First-principles data

Q: What does LDA (VWN) give for SnPtS4 [P2/m]?
A: The calculated minimum direct band gap is 0.957 eV.

Task: estimate the PBE+rVV10L result for a sheet of WSeTe [P-3m1] (4 layers).
Answer: calculated minimum direct band gap 0.811 eV

Q: What does HSE06@PBE give for a K2PtH4(1 0 0) slab [#139] (film thickness 8.5 Å)?
A: The calculated minimum direct band gap is 3.949 eV.

Q: What does HSE06@PBE give for a BeCd2SSe2(0 1 0) slab [#44] (film thickness 12.3 Å)?
A: The calculated minimum direct band gap is 2.187 eV.

In the lab, bulk TaNO (C2/m) shows a smallest direct gap of 2.59 eV (powder, optical).
Task: estimate the LDA result for a TaNO(1 1 0) slab [#12] (film thickness 11.1 Å).
Answer: calculated minimum direct band gap 2.151 eV

Experiment gives bulk ZnSe (F-43m) a band gap of 2.7 eV (bulk).
Q: What does HSE06 give for a cubic ZnSe(1 1 0) slab (film thickness 4.1 Å)?
A: The calculated minimum direct band gap is 3.420 eV.

Q: What does PBEsol give for t-BaSnF4?
A: The calculated minimum direct band gap is 3.461 eV.

Task: estimate the r²SCAN result for a Ge4Si3C(11-20) slab [#156] (film thickness 3.7 Å).
Answer: calculated minimum direct band gap 0.997 eV